DFT results

Hf4C2O (space group C2/m) by DFT (r2SCAN) → density of states at the Fermi level 0.34 per eV per atom
monoclinic La6NiAu2 (space group P21/c) by DFT (r2SCAN) → volume magnetization μ0M 0.013 T, spin polarization at the Fermi level 3 %
triclinic CoV3O8 (space group P1) by hybrid DFT (HSE06) → max. abs. magnetic moment per Co atom (within atomic spheres) 2.50 μ_B, max. abs. magnetic moment per V atom (within atomic spheres) 0.67 μ_B [experiment: CoV3O8 (alpha, orthorhombic Ibam): ordered moment 3.53 μB (for Co, 5 K, single crystal neutron diffraction)]
triclinic C14H14O6 (space group P-1) by r2SCAN+rVV10 → minimum hydrogen–oxygen bond distance d_min 0.98 angstrom, minimum carbon–hydrogen bond distance d_min 1.08 angstrom, minimum carbon–oxygen bond distance d_min 1.21 angstrom, dNN(C–C) 1.37 angstrom
C22H28MgN2O10 (space group P-1) by hybrid DFT (HSE06) → calculated smallest direct gap 3.66 eV, calculated Eg^SOC 3.59 eV
monoclinic K3Mg2AsO6 (space group C2/m) by DFT (r2SCAN) → hole effective mass at 6° from [101] 2.1 m_e, hole effective mass along b 3.7 m_e, hole effective mass at 3° from [10−1] 9.0 m_e
trigonal TiVSnC (space group P-3m1), 119Sn Mössbauer parameters by DFT (r2SCAN) → Sn isomer shift δ (vs. CaSnO3 or SnO2) 2.01 mm/s, Sn quadrupole splitting 2.31 mm/s, electric field gradient Vzz at Sn -27.9 ×10²¹ V/m², (Vxx − Vyy)/Vzz at the Sn site 0.00
tetragonal MgAgAu2 (space group I4/mmm) by DFT (r2SCAN) → plasma frequency 8.74 eV, square root of the mean-square Fermi velocity 13.8 ×10⁵ m/s, λ × ρ0 9.01 ×10⁻¹⁶ Ω m², minimum plasma energy ħω_p 8.41 eV, largest intraband plasma frequency 8.90 eV, electrical resistivity times electron mean free path (ρ·λ) for transport along the best axis 8.86 ×10⁻¹⁶ Ω m²
trigonal CsBiHgCl6 (space group P312) by r2SCAN+rVV10 shifted to the HSE06 gap → photon energy at which the direct absorption coefficient reaches 1 μm⁻¹ 4.37 eV, calculated absorption onset relative to the band gap 0.26 eV, photon energy at which the direct absorption coefficient reaches 10 μm⁻¹ 5.24 eV, direct-transition absorption coefficient α(589 nm) 0.00 per μm, ideal solar cell efficiency for a 0.5 μm thick absorber with direct absorption only 0.0 %
trigonal PbGd2I2 (space group P-3m1) by r2SCAN+rVV10 → mean atomic volume 36.4 Å³ per atom
tetragonal LaOF by DFT (r2SCAN) → F 2p PDOS per atom integrated over occupied states 5.5, F 2p-band center vs. VBM (occupied states) -3.67 eV
orthorhombic K2Rh3S4 (space group Fmmm) by DFT (r2SCAN) → spacing between the uppermost valence band and the next one of like spin 0.00 eV